DFT results

AuIn3 (C2/m), -1.5% biaxial strain in the (001) plane by GGA-PBEsol -> volume 23.2 A^3/atom
Sr₃HfTiO₇ (I4mm, tetragonal), biaxial ε_∥ = -2.4%, (001) plane by SevenNet-l3i5+D3(BJ) (machine-learned potential) -> E(ε) − E(0) 16.05 meV atom⁻¹, mean biaxial stress (tension positive) -8.096 GPa
Co (I4/mmm, tetragonal) by EAM (force field) (remark: doubtful: it relaxed to a cell whose proportions differ from the given one's by over 8%) -> volume 11.1 A^3/atom; vs lab value: Co (Fm-3m): volume 11.13 Å³/atom (291 K, diffraction)
ordered AlP₀.₇₅Sb₀.₂₅ (Amm2, orthorhombic) by GGA-PBE -> cell parameter a 4.016 angstrom, b-axis length 8.049 angstrom, c-axis length 11.38 angstrom, density ρ 2.914 g/cm^3, average nearest-neighbor distance 2.423 angstrom
ordered LaCl₁.₅Br₁.₅ (Pm, monoclinic), [010]–[001] shear strain: +1.8% by GGA-PBE (remark: doubtful) -> hole conductivity effective mass (directional harmonic mean) 1.074 m_e
Mo₅Ge₃ (I4/mcm, tetragonal), biaxial ε_∥ = +1.6%, (001) plane by GGA-PBEsol (remark: doubtful: it includes the strain energy of another functional's geometry) -> E(ε) − E(0) 22.85 meV atom⁻¹
HfZrN₂O (Cm, monoclinic), biaxial ε_∥ = +3%, (010) plane by HSE06@PBE -> calculated VBM–CBM gap 3.00 eV
Ga₂AlN₃ (Cm, monoclinic) by GLLB-SC -> calculated minimum direct band gap 3.916 eV; vs lab value: Ga2AlN3 (alloy, P63mc): band gap 4.09 eV (film, photoluminescence peak)
A15 Zr3Sn (Pm-3n) by GGA-PBEsol (remark: without LO-TO splitting) -> maximum zone-center phonon frequency (no LO-TO splitting) 233 cm-1
MnPd3B2C2 (P-6m2) by DFT-LDA -> volume 9.9 A^3/atom
AlB3Sb4 (P-6m2) by PBE+D3(BJ) -> density ρ 5.358 g/cm^3, average nearest-neighbor distance 2.348 angstrom, cell parameter a 3.990 angstrom, c-axis length 12.29 angstrom, mean distance between the antimony site and the 3 closest atoms 2.348 angstrom
WSi2 (Fm-3m) by SevenNet-0 (machine-learned potential) -> volume 16.9 A^3/atom; vs lab value: WSi2 (I4/mmm): volume 13.48 Å³/atom (diffraction)
Sn₃S₂Se (P-3m1, trigonal), -0.5% uniaxial deformation along [11-20] by r²SCAN -> calculated minimum direct band gap 0.352 eV
TiCoIrAl (Pmmm, orthorhombic), biaxial ε_∥ = +1%, (010) plane by SevenNet-l3i5 (machine-learned potential) -> E(ε) − E(0) 2.400 meV atom⁻¹, mean biaxial stress (tension positive) 2.780 GPa
NbWO₄ (Pmn2₁, orthorhombic) by r²SCAN -> DOS within ~0.4 eV of E_F 0.391 states/eV per atom
SiO2 (P6222) by LAK -> ΔE relative to P6422 0.00 meV atom⁻¹
NbMo (Pm-3m, cubic) by DFT-LDA -> formation energy -0.13 eV atom⁻¹
ZrSe₂ (P-3m1, trigonal) by PBE+D3(BJ) (remark: without LO-TO splitting) -> maximum zone-center phonon frequency (no LO-TO splitting) 249 cm-1
BiSbSe₂Te (R3m, rhombohedral), +2% uniaxial deformation along [1-100] by HSE06@PBE (remark: doubtful: the step to a band edge, which was taken from another method's bands, may not hold here) -> calculated VBM–CBM gap 0.00 eV; vs lab value: unstrained BiSbSe2Te (tetradymite solid solution, R-3m): band gap 0.3 eV (77 K, scanning tunneling spectroscopy)
zinc-blende ZnTe, +2.4% (001) biaxial strain, out-of-plane dimension fixed by Stillinger-Weber (force field) -> E(ε) − E(0) 11.60 meV atom⁻¹, mean biaxial stress (tension positive) 2.686 GPa
ordered Cd₀.₂Hg₀.₈S (R3m, rhombohedral), biaxial ε_∥ = -1.6%, (0001) plane by Stillinger-Weber (force field) -> E(ε) − E(0) 4.840 meV atom⁻¹, mean biaxial stress (tension positive) -1.959 GPa
MgCuZn (Imma) by GGA-PBEsol -> density ρ 5.763 g/cm^3, average nearest-neighbor distance 2.631 angstrom, cell parameter a 4.991 angstrom, b-axis length 5.037 angstrom, c-axis length 7.026 angstrom, mean distance between the copper site and the 12 closest atoms 2.714 angstrom
KLi₂F₃ (Immm, orthorhombic), at 4.5 GPa by HSE06+D3(BJ) -> calculated minimum direct band gap 9.374 eV
TeS2 (P43212) by GGA-PBE (remark: without LO-TO splitting) -> maximum zone-center phonon frequency (no LO-TO splitting) 331 cm-1